First-principles data

| Crystal | Symmetry | Case | experiment | Theory | Remark | Result |
|---|---|---|---|---|---|---|
| ZnS | P63mc | at 10 GPa | ZnS (F-43m) at ambient pressure: refractive index 2.37 (at 589 nm); ZnS (wurtzite, P63mc) at ambient pressure: size of the birefringence 0.02; ZnS (zincblende, F-43m) at ambient pressure: electronic permittivity 5.14 | GGA-PBEsol | - | minimum optical phonon frequency ω_min at the Γ point (imaginary modes negative) 18.49 1/cm; average ε∞ 6.112; direction-averaged n(0) 2.472; optical anisotropy Δn (ne − no) 0.005 |
| Cu3Au-type Pt3Zn | - | - | - | MACE-MPA-0 (machine-learned potential) | without LO-TO splitting | maximum zone-center phonon frequency (no LO-TO splitting) 174 1/cm |
| Al3BP4 | Amm2 | - | - | LDA | doubtful: it includes the strain energy of another functional's geometry | heat of formation -0.37 eV atom⁻¹ |
| LiNiRhSc | F-43m | - | - | GGA-PBEsol | - | minimum optical phonon frequency ω_min at the Γ point (imaginary modes negative) 151.2 1/cm |
| MgPbS2 | P63mc | - | - | rVV10 | - | harmonic average of the effective mass of holes over crystal directions 0.940 m_e; Hill shear modulus 12.87 GPa; Young's modulus (Voigt–Reuss–Hill average) 35.06 GPa; elastic modulus C11 63.29 GPa; elastic modulus C12 36.27 GPa |
| BiCu2LaO2Se2 | P4mm | (100) in-plane biaxial strain of +0.5% | - | HSE06 | - | computed lowest direct bandgap 1.017 eV; strain energy 0.405 meV/atom; average in-plane stress (σxx + σyy)/2 (tensile > 0) 0.725 GPa |
| AlGa3Mg2O8 | R3m | - | - | r2SCAN+rVV10 | - | harmonic average of the effective mass of holes over crystal directions 1.470 m_e |
| BaAg2HfSe3S | P1 | - | - | r²SCAN | - | isotropic aggregate VP 2.811 km/s; shear sound speed (polycrystalline) 1.358 km/s; Debye temperature from elastic wave velocities 150.2 K |
| LuInSe2 | Cm | - | - | r2SCAN0 | - | volume per atom 27.9 Å³/atom |
| BiIn2PdSn | P3m1 | keeping the CuIn2SnBi lattice | - | HSE06 | doubtful: a control may not isolate what it is meant to, or may not be quite as described | N(E) within ~0.2 eV of EF 0.416 states/eV per atom |
| Sr3CaSe8 | P2 | +0.8% uniaxial strain along [001] | - | r²SCAN | - | volume per atom 28.6 Å³/atom |
| TaN | I41md | +1.6% biaxial strain in the (001) plane | - | HSE06 | - | computed lowest direct bandgap 1.260 eV |
| Br2IK2Na | Immm | - | - | PET-OMat-S (machine-learned potential) | - | volume per atom 36.7 Å³/atom |
| AgAl6Ba2Cu | R-3m | - | - | GGA-PBEsol | - | volume per atom 23.0 Å³/atom |
| Hg4SnS4Te | R3m | - | - | PET-OMat-S (machine-learned potential) | without LO-TO splitting | maximum zone-center phonon frequency (no LO-TO splitting) 186 1/cm |
| Hg4Se3Te | Cm | - | - | r²SCAN | - | Hill shear modulus 12.70 GPa; Young's modulus (Voigt–Reuss–Hill average) 34.78 GPa; Voigt-Reuss-Hill Poisson ratio ν_VRH 0.369; isotropic aggregate VP 2.796 km/s; shear sound speed (polycrystalline) 1.275 km/s; Debye temperature from elastic wave velocities 136.2 K |
| B5N4P | I-4 | - | - | r²SCAN | - | harmonic average of the effective mass of holes over crystal directions 0.543 m_e |
| Fr2H3Rb | I4/mmm | (100) in-plane biaxial strain of -1% | - | SG4 | - | volume per atom 30.2 Å³/atom |
| AlAs2In3Sb2 | C2 | - | - | vdW-DF3-opt1 | - | volume per atom 29.8 Å³/atom |
| zinc blende MgTe | - | - | MgTe (P63mc): volume 33.00 Å³/atom (diffraction) | vdW-DF3-opt2 | - | volume per atom 33.8 Å³/atom |
| Al5As2P2Sb | Imm2 | - | - | GGA-PBEsol | doubtful | harmonic average of the effective mass of holes over crystal directions 0.394 m_e |
| AlN4Sc3 | I4/mmm | - | - | mBEEF | - | computed lowest direct bandgap 0.934 eV |
| Cu2CrAlO4 | C2/m | - | - | r²SCAN | - | magnetic moment per atom 0.00 μB per atom |
| pyrite-type O2Si | - | under 1.5 GPa | O2Si (phase not stated) at ambient pressure: band gap 9.0 eV (300 K) | HSE06 | - | computed Eg 6.72 eV |
| B4HfW3 | Pmm2 | - | - | PET-OMAD-S (machine-learned potential) | - | minimum optical phonon frequency ω_min at the Γ point (imaginary modes negative) 111.6 1/cm |
| Ag2BInS4 | I-4 | (001) in-plane biaxial strain of +3% | - | r²SCAN | - | out-of-plane strain normal to (001) -4.412 % |
| Ga4PAsSb2 | Pmm2 | - | - | r2SCAN+D3(BJ) | - | volume per atom 24.7 Å³/atom |
| AgPbS2SeY | Cmcm | - | - | HSE06 | - | heat of formation -1.13 eV atom⁻¹ |
| AgNaS | Cmme | - | - | HSE06 | - | computed Eg 3.15 eV |
| 4H-SnS2 | P63mc | +2% biaxial strain in the (0001) plane | - | rev-vdW-DF2 | - | strain energy 7.575 meV/atom; average in-plane stress (σxx + σyy)/2 (tensile > 0) 2.620 GPa |
| GeSi2 | I-4m2 | - | - | GFN1-xTB (tight binding) | - | volume per atom 22.7 Å³/atom |
| F6GaInKNa | F-43m | +3% shear, axes [001] and [110] | - | HSE06 | - | computed Eg 5.11 eV |